DFT results

Formula & Symmetry & Case & experiment & Theory & Remark & Mean atomic volume [A^3/atom] \\
\hline
SSeSn & P2/m & - & - & rVV10 & - & 25.9 \\
AgC2K & P4/mmm & (110) plane strained biaxially by -0.75% & - & rMS-RPBEl & - & 26.2 \\
In4Ga2P3As3 & Pmm2 & - & - & HSE06 & - & 25.2 \\
MoN & P63/mmc & +1.2% biaxial strain in the (11-20) plane & unstrained MoN (P63mc): volume = 10.01 Å³/atom (diffraction) & PBEsol & - & 10.0 \\
ILaN2Th & P2_1/m & at p = 2 GPa & - & SevenNet-0+D3(BJ) (machine-learned potential) & - & 23.6 \\
C40 vanadium disilicide & P6_222 & (11-20) plane strained biaxially by +2% & unstrained VSi2 (P6422): volume = 12.82 Å³/atom (diffraction) & SCAN & - & 12.9 \\
K4H3F & I4/mmm & at 6 GPa & - & PBEsol & - & 16.9 \\
LiCu2SbS4 & I-42m & - & - & WC & - & 19.8 \\
Ca4GeMn4Sn3 & I4mm & - & - & HSEsol & not the ground state; doubtful & 24.7 \\
delafossite silver aluminate & R-3m & - & AgAlO2 (P63/mmc): volume = 11.09 Å³/atom (diffraction) & PBEsol & - & 11.0 \\
AlAs4NSb4 & I-4 & uniaxially strained by -1% along [110] & - & HSE06 & - & 24.3 \\
wurtzite boron arsenide & - & - & BAs (F-43m): volume = 13.63 Å³/atom (diffraction) & GFN1-xTB (tight binding) & - & 13.1 \\
LuSnO2 & C2/m & - & - & r2SCAN & - & 16.6 \\
RbCdCl3 & P63/mmc & - & RbCdCl3 (Pnma): volume = 26.90 Å³/atom (diffraction) & PET-OMat-S (machine-learned potential) & - & 31.0 \\
C15 TaV2 & Fd-3m & -1.6% biaxial strain in the (111) plane & unstrained TaV2 (Fd-3m): volume = 15.29 Å³/atom (diffraction) & r2SCAN+D3(BJ)-ATM & - & 14.6 \\
As2BaPd & Cmcm & - & - & HSE06 & - & 23.3 \\
AgCa4Pd4Zn & C2/m & - & - & PET-OMat-S (machine-learned potential) & - & 22.2 \\
As3In4Sb & R3m & (0001) plane strained biaxially by -0.5% & - & PET-OMAD-S (machine-learned potential) & - & 29.6 \\
Cu3InC & Pm-3m & - & - & r2SCAN & - & 12.8 \\
beta-cobalt pyroarsenate & - & at p = 15 GPa & Co2As2O7 (P-1) at ambient pressure: volume = 11.81 Å³/atom (295 K, diffraction) & PBEsol & - & 10.5 \\
B5N4P & I-4 & uniaxially strained by +0.8% along [001] & - & GFN1-xTB (tight binding) & - & 7.0 \\
V3MoSi2Ge2 & Pmm2 & - & - & HSE06 & - & 13.8 \\
CaMg3H4N4 & P2 & - & - & MACE-MPA-0 (machine-learned potential) & - & 10.9 \\
GeSiTi & C2/c & - & - & PBEsol & - & 14.6 \\